Calculated properties

With r2SCAN+rVV10, we obtain for In2Ga2P2SbAs (No. 3) a computed band gap of 0.30 eV.
With DFT-LDA, we obtain for hcp Ni (remark: doubtful) a mean carrier speed at the Fermi energy of 2.028 10⁵ m/s.
With HISS, we obtain for Pt6AuMn (No. 225) (remark: not the ground state) a computed band gap of 0.00 eV.
With DFT (PBEsol), we obtain for Pd3Te2 (No. 155) a mean density of states in a window of roughly ±0.2 eV centred on E_F of 0.322 states/eV per atom, a direction-averaged Drude plasma frequency of 3.755 eV, a free-carrier plasma energy in the ab plane of 3.714 eV, a bare c-axis plasma frequency ω_p,c of 3.835 eV, a direction-averaged resistivity scaling figure of merit (ρ_0λ) of 21.69 10⁻¹⁶ Ω m² and a ρλ perpendicular to the c-axis of 21.80 10⁻¹⁶ Ω m².
With HSE12s, we obtain for ScZr4Mg (Cmmm) an atomic volume of 23.9 Å³/atom.
Calculations on SrZn2P2 (P-3m1) with DFT (PBEsol) yield a computed minimum direct energy gap of 0.887 eV. Experiment gives it a smallest direct gap of 1.89 eV (powder, diffuse reflectance).
Calculations on BiSbIn2O6 (No. 146) with r2SCAN meta-GGA yield a harmonic mean of the directional hole effective masses of 2.946 m_e, a G_H of 29.45 GPa, an aggregate Young's modulus Y (VRH) of 73.78 GPa, a maximum phonon frequency at Γ (simulation cell) of 664.5 cm⁻¹, a Poisson's ratio (Hill) of 0.253 and a v_L (polycrystal) of 3.510 km s⁻¹.
Calculations on Ca2H3Br (P-3m1) with SOGGA yield a lowest zone-center optical phonon frequency (negative if imaginary) of 111.4 cm⁻¹, a mean clamped-ion dielectric constant of 5.468, a mean long-wavelength refractive index of 2.338 and a linear birefringence (e-ray index minus o-ray index) of -0.236.
Calculations on AgCuZn2 (No. 194) with PET-MAD-S 1.6 (machine-learned potential) (remark: without LO-TO splitting) yield a highest Γ-point phonon frequency of 197 cm⁻¹.
Calculations on Pb4CdS3Se2 (No. 107) (ε_biax = +0.75% in the (110) plane) with MACE-MPA-0 (machine-learned potential) (remark: without LO-TO splitting) yield a highest Γ-point phonon frequency of 222 cm⁻¹.
Calculations on K3SbTe3 (No. 160) with AM05 yield a computed minimum direct energy gap of 0.898 eV.
Calculations on ScCu2GaO4 (No. 164) (ε_biax = +0.75% in the (0001) plane) with DFT (PBEsol) yield an atomic volume of 11.9 Å³/atom.
Calculations on NiRu (No. 123) (lattice fixed to that of NiPt) with DFT (PBEsol) yield a lowest zone-center optical phonon frequency (negative if imaginary) of 163.0 cm⁻¹.
With PET-MAD-S 1.6 (machine-learned potential), we obtain for ScCu3Ga2O6 (P-3m1) a bulk modulus B_0 of 160 GPa.
Calculations on GaSb2BAs4 (No. 156) with HSE06 hybrid DFT (remark: without LO-TO splitting) yield a highest Γ-point phonon frequency of 546 cm⁻¹.
Calculations on PbO2 (No. 12) with DFT-LDA yield a mean density of states in a window of roughly ±0.4 eV centred on E_F of 0.348 states/eV per atom.
Calculations on CaMg3Te4 (No. 221) with PET-OMAD-S (machine-learned potential) yield a formation energy from the elements of -1.00 eV atom⁻¹.
With r2SCAN+D3(BJ)-ATM, we obtain for Ba2AlTaO6 (No. 225) (P = 2 GPa) an atomic volume of 12.5 Å³/atom.
With PBEsol+DMFT, we obtain for Ni2CoGa (No. 216) a long-time d-shell moment in the paramagnet (maximum over sites) of 0.762 μ_B, a largest instantaneous d-shell magnetic moment of 1.534 μ_B and a quasiparticle mass enhancement 1/Z of 2.335.
With HSE06 hybrid DFT, we obtain for LiRhF4 (No. 65) an atomic volume of 11.5 Å³/atom.
With DFT-LDA, we obtain for SnBiTe3 (No. 148) a G_H of 15.19 GPa, an aggregate Young's modulus Y (VRH) of 38.88 GPa, an elastic constant C11 of 62.06 GPa, an elastic constant C12 of 19.43 GPa, an elastic constant C13 of 19.03 GPa and an elastic constant C33 of 35.12 GPa.
Calculations on Ca2CdSeO6 (No. 148) with CHGNet 0.3.0+D3(BJ) (machine-learned potential) yield an atomic volume of 12.2 Å³/atom.
Calculations on CaMgTe2 (No. 166) with TASK yield a harmonic mean of the directional hole effective masses of 0.415 m_e.
Calculations on Al2BP3 (I-4m2) with PET-OMAD-S (machine-learned potential) yield a Tr(κ_L)/3 at 300 K of 48.58 W/m-K, a lattice contribution to the thermal conductivity normal to the c axis at 300 K of 53.58 W/m-K and a κ_l,avg (300 K, no isotope scattering) of 48.95 W/m-K.
Calculations on Ti4CuInN2 (No. 187) with r2SCAN meta-GGA yield a formation energy from the elements of -1.10 eV atom⁻¹.
With HSE06 hybrid DFT, we obtain for ordered Mg0.75Zn0.25O (No. 156) (ε_biax = +0.75% in the (0001) plane) a computed band gap of 3.84 eV.
Calculations on In3NP2 (Imm2) with HSEsol yield a computed band gap of 0.17 eV.
Calculations on Co2MnFe (P4/mmm) with r2SCAN meta-GGA yield a net magnetic moment μ of 2.27 μB/atom.
Calculations on trigonal BaSi2 (No. 164) (ε_biax = -1.5% in the (10-10) plane) with r2SCAN meta-GGA yield an atomic volume of 25.0 Å³/atom. In the lab, unstrained BaSi2 (P-3m1) shows a volume of 25.20 Å³/atom (diffraction).
Calculations on CrCoPt2 (P4/mmm) with r2SCAN meta-GGA yield a net magnetic moment μ of 1.36 μB/atom.
With HSE06 hybrid DFT, we obtain for Fe4TiSi3 (No. 123) a formation energy from the elements of -0.17 eV atom⁻¹.
Calculations on LiZn2GaAl (No. 119) with vdW-DF-C09 yield a lowest zone-center optical phonon frequency (negative if imaginary) of 89.25 cm⁻¹.